## tetragonal Pb$_{2}$TiTaO$_{6}$ (P4/mmm)
LDA results
density of states N(E) averaged over approximately E$_{F}$ ± 0.2 eV: 0.291 states/eV per atom

## hexagonal tantalum diselenide (P6$_{3}$/mmc), +1.5% biaxial strain in the (0001) plane
optB88-vdW results
lowest q = 0 optical phonon frequency ν$_{opt}$ (minus sign if imaginary): 18.67 cm⁻¹

## SnSSe, two-dimensional structure
PBEsol results
average in-plane Young's modulus Y$_{2D}$: 64.54 N/m

## wurtzite aluminum antimonide (P6$_{3}$mc)
LDA results
mean atomic volume: 28.8 Å3/atom
expt.: AlSb (F-43m): volume 28.86 Å³/atom (diffraction)

## SbIn2Bi3 (P-6m2)
PBE+D3 results
remark: doubtful
density of states N(E) averaged over approximately E$_{F}$ ± 0.2 eV: 0.610 states/eV per atom

## Ge2SbS2I3 (Cmcm), at 1 GPa
TASK results
theoretical energy gap: 1.39 eV

## orthorhombic BaSrRu$_{2}$O$_{6}$ (Imm2), -2% biaxial strain in the (001) plane
r2SCAN results
density of states N(E) averaged over approximately E$_{F}$ ± 0.2 eV: 0.218 states/eV per atom
DOS spin polarization near E$_{F}$: -91.15 %
largest local spin magnetic moment μ$_{spin}$: 1.055 Bohr magnetons

## Ge₃SSeTe (I4mm, No. 107)
LDA results
remark: doubtful: the gap is so narrow that the bands may be inverted
m$_{e}$*: 0.19 m₀

## PdNb$_{2}$Te$_{6}$, two-dimensional structure, -1.5% biaxial strain in its plane
r2SCAN results
work function φ: 4.77 eV

## ScBCO, two-dimensional structure
HSE06 results
theoretical E$_{g}$ (direct): 1.201 eV

## rhombohedral RbZn$_{2}$BO$_{3}$F$_{2}$ (R32)
AM05 results
mean atomic volume: 17.2 Å3/atom

## YNbO4 (Cmmm), at 12 GPa
r2SCAN results
unit-cell edge length a: 6.785 Å
b-axis length: 6.926 Å
c lattice constant: 3.192 Å
crystal density: 5.442 g/cm^3
average nearest-neighbor distance: 1.994 Å
shortest Nb–X distance (X in the first shell): 1.911 Å
expt.: YNbO4 (C2/c) at ambient pressure: density 5.52 g/cm³

## tetragonal Zn$_{4}$GeSiO$_{8}$ (I-4)
rigid-ion Morse (force field) results
elastic constant C$_{44}$: 69.06 GPa
ν$_{VRH}$: 0.363
polycrystalline longitudinal sound velocity: 6.218 km/s
v$_{t}$ (polycrystal): 2.884 km/s
Debye temperature (elastic): 425.9 K

## tetragonal gadolinium cuprate (I4/mmm), -3% biaxial strain in the (001) plane
MACE-MPA-0 (machine-learned potential) results
mean atomic volume: 12.5 Å3/atom
expt.: unstrained Gd2CuO4 (I4/mmm): volume 12.75 Å³/atom (diffraction)

## orthorhombic ZrSnSi$_{2}$O$_{8}$ (Immm), -3% biaxial strain in the (001) plane
PW91 results
theoretical energy gap: 3.15 eV

## rhombohedral SrCaSTe (R3m), -1% uniaxial strain along [0001]
HSE06@PBE results
theoretical energy gap: 2.46 eV